Simulation summary

At the DFT (PBEsol) level, CaSrSTe in R3m shows a mean atomic volume of 29 Å3/atom. At the optPBE-vdW level, Sr2ScBiO6 in R-3 shows a mean atomic volume of 14 Å3/atom. At the DFT (PBEsol) level, ZnHg2S3 in Cc shows a mean atomic volume of 23 Å3/atom. According to r2SCAN+SOC, RuZn$_{2}$Al$_{6}$ in P$\bar{6}$2m has a mean atomic volume of 15 Å3/atom. At the GFN1-xTB (tight binding) level, RuNi$_{3}$Si$_{8}$ in Pm$\bar{3}$m (+0.8% biaxial strain parallel to (001)) shows a mean atomic volume of 15 Å3/atom. According to hybrid DFT (HSE06), LuCoPO in P4/nmm (-1.5% biaxial strain parallel to (001)) has a mean atomic volume of 14 Å3/atom. According to DFT (PBEsol), BaSr5S2Se4 in C2/m has a mean atomic volume of 30 Å3/atom. At the DFT (r2SCAN) level, Pb3ZnS2Te2 in R3m shows a mean atomic volume of 36 Å3/atom. According to PET-OMat-S (machine-learned potential), NiAg$_{3}$ in P4/mmm has a mean atomic volume of 16 Å3/atom. At the DFT (PBEsol) level, TaTiSi$_{4}$ in Cm shows a mean atomic volume of 15 Å3/atom. At the DFT (PBEsol) level, ZnGa$_{2}$SeS$_{3}$ in Cm shows a mean atomic volume of 21 Å3/atom. At the hybrid DFT (HSE06) level, MgCdPb$_{2}$P$_{4}$ in I$\bar{4}$ shows a mean atomic volume of 27 Å3/atom. At the PBEsol+D3 level, NaMgHgSb in F$\bar{4}$3m shows a mean atomic volume of 23 Å3/atom. According to MS0, LaCuS$_{2}$ in Pmma has a mean atomic volume of 25 Å3/atom. Experiment gives LaCuS2 (P21/c) a volume of 20.86 Å³/atom (diffraction). According to hybrid DFT (HSE06), Ag$_{2}$HgGeSe$_{4}$ in I$\bar{4}$ has a mean atomic volume of 27 Å3/atom. At the vdW-DF2 level, NbF$_{4}$ in I4/mmm (+2% strain applied along the [100] axis) shows a mean atomic volume of 14 Å3/atom. According to DFT (r2SCAN), TaPt in Pmma (-1% strain applied along the [001] axis) has a mean atomic volume of 16 Å3/atom. At the DFT (PBEsol) level, Gd2Co2Si5Ge in Amm2 shows a mean atomic volume of 16 Å3/atom. According to DFT (PBEsol), beta-Al2TiO5 in Cmcm has a mean atomic volume of 10 Å3/atom. According to PET-OMat-S (machine-learned potential), Co$_{3}$PdMn$_{4}$ in Im$\bar{3}$m has a mean atomic volume of 13 Å3/atom. According to PET-MAD-S 1.6 (machine-learned potential), VWMoSi6 in Fmm2 has a mean atomic volume of 13 Å3/atom. According to PET-OMAD-S (machine-learned potential), CuAu$_{3}$In$_{8}$ in Pm$\bar{3}$m has a mean atomic volume of 23 Å3/atom. According to MACE-MPA-0 (machine-learned potential), NbTi3Si2Ge2 in Pmmm has a mean atomic volume of 16 Å3/atom. According to DFT (r2SCAN), ZnPt$_{2}$Si$_{2}$ in C2/m has a mean atomic volume of 16 Å3/atom.